Calculated properties

Formula	Symmetry	Case	Theory	Remark	Volume [Å³/atom]	measured
MgSe2	C2/m	-	GGA-PBEsol	-	24.2	-
MgSnNi2	Fm-3m	-	HSE06	-	14.3	volume 14.17 Å³/atom (diffraction)
BeMg3Te4	Cm	-	SevenNet-l3i5 (machine-learned potential)	-	31.5	-
Al2AuCu9	P-3m1	-	MACE-MPA-0 (machine-learned potential)	-	12.9	-
B20 MnSi	P213	-	HSE06	doubtful	12.6	volume 11.82 Å³/atom (diffraction)
L12 TiPd3	-	-2% biaxial strain parallel to (001)	r2SCAN-L	-	14.7	unstrained TiPd3 (Pm-3m): volume 13.94 Å³/atom (diffraction)
Ag2CdSiS4	Pmn21	-	r²SCAN	-	22.2	-
CsK3Cl4	Cmmm	+1.5% biaxial strain parallel to (010)	GGA-PBEsol	-	34.0	-
CoCuIn3	P3m1	+1% biaxial strain parallel to (11-20)	r²SCAN	-	18.3	-
HfWGeSi3	P4mm	-	HSE06	-	15.0	-
Lu2N	R-3m	-	r²SCAN	-	18.5	-
Sr3Ti2ZrO9	P-3m1	-	r²SCAN	-	12.7	-
cubic Hf3N4	I-43d	-	MS1	-	10.6	volume 10.75 Å³/atom (diffraction)
Al3PAs2	Imm2	at p = 8 GPa	GGA-PBEsol	-	20.2	-
Li3Tl	Fm-3m	+0.5% biaxial strain in the (111) plane	SCAN	-	17.9	unstrained Li3Tl (Fm-3m): volume 18.55 Å³/atom (diffraction)
CoZn5	R32	-	r²SCAN	-	12.9	-
SnGeSi	P3m1	+1% biaxial strain parallel to (0001)	GFN1-xTB (tight binding)	-	26.3	-
CsPdO6I	P312	-	HSE06	-	17.5	-
AgCuIn2Se4	I-4	at p = 4 GPa	r2SCAN+SOC	-	24.7	-
SrIrZn	P-6m2	-	r²SCAN	-	22.9	-
PbGe2Te3	Cm	-2% biaxial strain parallel to (001)	r²SCAN	-	32.0	-
Hf3TiRh2	P4mm	-	optB88-vdW	-	17.9	-
Lu2NbBiO8	C2	-	r²SCAN	-	12.3	-
TiAuZnSi	Pmmm	-	PET-OMAD-S (machine-learned potential)	-	14.8	-
TiWIrAl3	Amm2	-	SevenNet-0 (machine-learned potential)	-	15.3	-
Y3Si2	P4/mbm	-	HISS	-	23.8	-
NiAs-type CoS	P63/mmc	-	PET-OMat-S (machine-learned potential)	-	12.5	volume 12.66 Å³/atom (diffraction)
LaPdGa2Si	I4mm	-	r²SCAN	-	19.4	-
In4N2S2Se	C2/m	-	PET-OMat-S (machine-learned potential)	-	20.9	-
Ga2Te5	I4/m	-1.2% uniaxial strain along [001]	GGA-PBEsol	-	29.9	-
Li2Ga2Se3Te	C2	-1% biaxial strain parallel to (010)	PET-OMat-S (machine-learned potential)	-	25.4	-
GaAl3N4	P3m1	-	LDA	-	10.5	-